First-principles data

formula	space group	case	functional	result	experiment
Rb$_4$IBr$_3$F$_4$	Amm2, No. 38	-	PET-MAD-S 1.6 (machine-learned potential)	speed of sound (shear waves, polycrystal) 1.498 km s⁻¹; elastic-constant Debye temperature T$_D$ 165.4 K	-
TaRuBi	F-43m	-	r2SCAN meta-GGA	direction-averaged hole mass m$_h$ (harmonic mean) 0.639 m₀	-
LiZnN	F-43m	+1% uniaxial strain along [111]	PET-OMat-S+D3(BJ) (machine-learned potential)	lowest Γ-point phonon frequency excluding acoustic modes (imaginary reported as negative) 339.4 cm^-1; mean phonon thermal conductivity κ$_{ph}$ at a temperature of 300 K 16.65 W/mK; κ$_L$ perpendicular to c at room temperature 16.84 W/mK; lattice thermal conductivity in the c direction at room temperature 16.28 W/mK; lattice thermal conductivity (κ$_{xx}$ + κ$_{yy}$ + κ$_{zz}$)/3 at room temperature with one isotope per element 19.90 W/mK	-
2H-SnS$_2$	-	shear strain of +0.75% between the [1$\bar{1}$00] and [0001] directions	rev-vdW-DF2	calculated minimum direct band gap 1.554 eV	unstrained SnS2 (P-3m1): smallest direct gap = 2.88 eV (optical measurement)